DFT results

We ran DFT-PBE on ordered Sc0.75Al0.25N (space group I4/mmm) (+1% equibiaxial strain in (001), other strain components zero) and found that its average electron effective mass is 0.24 mₑ.
We ran DFT-PBEsol on RhRu intermetallic (space group P3m1) (at the lattice parameters of RhCu) and found that its in-plane ρ_0 × λ (⊥ c) is 4.114 10⁻¹⁶ Ω m² and its c-axis resistivity scaling figure of merit (ρ_0λ) is 7.144 10⁻¹⁶ Ω m².
When PtRhCu2 (space group I-4m2) is calculated with DFT-PBE, the electronic DOS in a window of about ±0.2 eV centered on the Fermi energy is 1.206 states/eV per atom, the Fermi-surface average of v_F is 1.946 10⁵ m/s, the spin polarisation of the electronic states near the Fermi level is -15.12 % and the largest atomic spin magnetic moment is 0.386 Bohr magnetons.
When Fe (space group Fm-3m) is calculated with DFT-PBE (remark: doubtful), the average volume per atom is 10.2 Å³ per atom. In the lab, it shows a volume of 11.58 Å³/atom (diffraction).
When rock-salt ScS is calculated with DFT (LDA), the average volume per atom is 16.5 Å³ per atom. Experiment gives it a volume of 17.23 Å³/atom (diffraction).
When NbRu2Ta (space group Fm-3m) is calculated with DFT-PBEsol, the electronic DOS in a window of about ±0.2 eV centered on the Fermi energy is 1.565 states/eV per atom and the Fermi-surface average of v_F is 3.010 10⁵ m/s.
When K2PdBr4 (space group P4/mmm) (+3% uniaxial strain along [001]) is calculated with DFT-r2SCAN (remark: doubtful), the hole effective mass (harmonic mean over directions) is 3.763 mₑ.
We ran DFT-r2SCAN on hcp Al (space group P63/mmc) and found that its c-axis resistivity scaling figure of merit (ρ_0λ) is 4.556 10⁻¹⁶ Ω m².
We ran DFT-PBEsol on θ-TaN (space group P-6m2) and found that its B_0 is 365 GPa. When it is measured, the bulk modulus is 351 GPa (powder, in situ high-pressure X-ray diffraction).
When tin lead telluride (SnPbTe2) (space group P4/mmm) is calculated with DFT-PBE, the E_mix (ref. PbTe and SnTe, both Fm-3m) is 6.233 meV/atom.
When fcc Cu (-1.6% isotropic strain within the (001) plane) is calculated with rVV10, the average volume per atom is 12.1 Å³ per atom. Experimentally, unstrained Cu (Fm-3m) has a volume of 11.81 Å³/atom (diffraction).
When ordered Ta0.4Nb0.6 (space group R-3m) is calculated with DFT-r2SCAN, the in-plane ρ_0 × λ (⊥ c) is 5.606 10⁻¹⁶ Ω m², the c-axis resistivity scaling figure of merit (ρ_0λ) is 6.067 10⁻¹⁶ Ω m², the Poisson's ratio from the Hill-averaged bulk and shear moduli is 0.374, the polycrystalline longitudinal elastic wave velocity v_l is 4.647 km/s, the polycrystalline shear wave velocity is 2.085 km/s and the Debye temperature from elastic wave velocities is 267.1 K. In the lab, Ta0.4Nb0.6 (alloy, Im-3m) shows a Debye temperature of 260 K.